DFT results

Measurements on TiFeO3 (R-3) find an ordered moment of 4 μB (for Fe, approximate, neutron diffraction). HSEsol predicts that ilmenite (TiFeO3) has a maximum site-projected spin moment of 3.669 Bohr magnetons.
PBE predicts that HfGeZr2S8 [C222, #21] has a formation energy from the elements of -1.06 eV/atom.
MACE-MPA-0 (machine-learned potential) gives ordered Sr0.5Ca0.5HfO3 [P4/mmm, #123] a Voigt–Reuss–Hill shear modulus of 89.05 GPa, an E_VRH of 226.9 GPa, a c11 of 339.8 GPa, a c12 of 81.91 GPa, a c13 of 80.09 GPa and a c33 of 341.8 GPa.
PBEsol gives Co5Pd3 [Pm, #6] (+1% equibiaxial strain in (100)) a first-shell Pd bond distance (max.) of 2.830 Å and a strain perpendicular to the (100) plane of -0.831 %.
PBEsol predicts that sillimanite (Al2SiO5) [Pnma] (+1% uniaxial strain along [001]) has an electron effective mass m* of 0.41 m0.
As measured, InSb (F-43m) has a volume of 34.12 Å³/atom (diffraction). r2SCAN gives indium antimonide [P4/mmm, #123] (initial space group P4/mmm) an atomic volume of 27.6 Å3/atom.
LDA predicts that CuC2N2Te2 [C2/m, #12] has an atomic volume of 19.5 Å3/atom.
r2SCAN predicts that W3ReSe8 [P-6m2, #187] (under 6 GPa pressure) (remark: doubtful: the average over energy may be far from the value at the Fermi level itself, and can even change the other way) has a near-Fermi-level density of states (DOS, window half-width ≈ 0.4 eV) of 0.226 states/eV per atom.
r2SCAN predicts that Hf2Nb2Mo2C5 [Cm] (+0.8% biaxial strain in the (001) plane) has a first-shell Nb bond distance (max.) of 2.315 Å and a strain perpendicular to the (001) plane of -0.472 %.
rev-vdW-DF2 gives WMo3S8 [Pmm2] a formation energy from the elements of -1.02 eV/atom.
When Hf0.5Ti0.5O2 (orthorhombic, Pbcn) is measured, the optical gap is 3.42 eV (film, as deposited, indirect allowed transition, XPS Hf:Ti 0.48:0.52, optical absorption). GW (G0W0 from LDA) predicts that ordered Hf0.5Ti0.5O2 [P-4m2, #115] (using the HfZrO4 cell parameters) has a computed band gap Eg of 3.54 eV.
r2SCAN predicts that LuTlSSe [R3m, #160] (remark: doubtful: it includes the strain energy of another functional's geometry) has a formation energy from the elements of -1.65 eV/atom.
revPBE predicts that LiInW2O8 [C2/c] (+1.5% shear strain between [100] and [010]) has a computed band gap Eg of 3.15 eV.
r2SCAN predicts that InCu7O4 [P2/m, #10] has an electron effective mass m* of 0.21 m0.
PBEsol predicts that HgCdSTe [R3m] (at 2 GPa) has an atomic volume of 28.3 Å3/atom.
PET-OMAD-S (machine-learned potential) predicts that CaCdIn10 [P6/mmm, #191] has a formation energy from the elements of 0.03 eV/atom.
PBE0 predicts that Na3H6VO7 [R3, #146] has a computed minimum vertical band gap of 6.317 eV.
SevenNet-0+D3(BJ) (machine-learned potential) predicts that a 2D sheet of lead(II) oxide (uniaxially strained by +1% along a shortest lattice vector) (remark: without LO-TO splitting) has a top zone-centre optical mode of 457 cm⁻¹.
r2SCAN gives dhcp La [P63/mmc] (started as P63/mmc) (remark: doubtful) an average electron speed at the Fermi level of 2.547 10⁵ m/s.
PBE+U predicts that BaFe2Si2O8 [P-3c1, #165] has a total magnetic moment per atom of 0.00 μ_B/atom.
rSCAN gives lithium indium oxide [I41/amd, #141] (under 10 GPa pressure) a computed minimum vertical band gap of 3.605 eV.
LDA (VWN)+SOC predicts that RhPtCuAl [F-43m, #216] (under 6 GPa pressure) has a near-Fermi-level density of states (DOS, window half-width ≈ 0.2 eV) of 0.672 states/eV per atom and an average electron speed at the Fermi level of 3.794 10⁵ m/s.
Experiment gives HfO2 (phase not stated) a formation enthalpy of -273.6 kcal/mol (298.15 K, combustion calorimetry). PBE predicts that c-hafnium oxide has a formation energy from the elements of -3.48 eV/atom.
HSE06@PBE predicts that a 2D sheet of CdTeMoO6 (+0.5% equibiaxial in-plane strain) has an ionization potential of 8.68 eV.
When unstrained CuGaS2 (I-42d) is measured, the volume is 18.72 Å³/atom (diffraction). PBE+D3(BJ) gives copper gallium sulfide [P4/mmm, #123] (under uniaxial strain of -0.8% in the [001] direction) an atomic volume of 15.4 Å3/atom.
r2SCAN+D3(BJ) predicts that ordered In0.5Ga0.5S [P-6m2, #187] has a directional harmonic mean hole mass ⟨1/mh*⟩⁻¹ of 0.422 m0.
Measurements on Ge (Fd-3m) find a volume of 22.63 Å³/atom (298 K, diffraction). GFN1-xTB (tight binding) gives R8 germanium an atomic volume of 22.4 Å3/atom.
PET-OMat-S (machine-learned potential) predicts that V5MoN6 [P-6m2, #187] has a Voigt–Reuss–Hill shear modulus of 236.6 GPa, an E_VRH of 579.6 GPa, a c11 of 652.5 GPa, a c12 of 172.6 GPa, a c13 of 170.4 GPa and a c33 of 846.5 GPa.
SevenNet-l3i5 (machine-learned potential) predicts that Hf2CrN3 [P-3m1, #164] (remark: without LO-TO splitting) has a top zone-centre optical mode of 648 cm⁻¹.
TASK gives WMoSSe3 [P3m1] an electron effective mass m* of 0.66 m0.
PBE predicts that MnPdGe [P-62m, #189] (non-spin-polarized) has a near-Fermi-level density of states (DOS, window half-width ≈ 0.4 eV) of 1.613 states/eV per atom and an energy relative to the FM-initialized state of 1169 meV per Mn atom.
WC predicts that TaMoSb2Cl2 [P-6m2, #187] has a near-Fermi-level density of states (DOS, window half-width ≈ 0.2 eV) of 0.589 states/eV per atom.